| Formula | Space group | Functional | Result | lab value |
|---|---|---|---|---|
| cubic Laves phase ScNi$_2$ | - | AM05 | Sc spin moment 0.00 μB; Ni spin moment 0.00 μB | - |
| Sc$_2$Co | I4/mcm, tetragonal | HSE06+D3 | Sc spin moment 0.00 μB; Co spin moment 1.48 μB | - |
| hcp Sc | P63/mmc | vdW-DF3-opt2 | Sc spin moment 0.00 μB | - |
| hexagonal Sc3In | P63/mmc | DFT-LDA | Sc spin moment 0.20 μB | ordered moment 0.051 μB (for Sc, magnetisation) |
| Sc$_2$Al | P6$_3$/mmc, hexagonal | r²SCAN+D3 | Sc spin moment 0.31 μB | - |
| ScCo2 | Fd-3m | GGA-PBEsol | Sc spin moment 0.00 μB; Co spin moment 0.00 μB | - |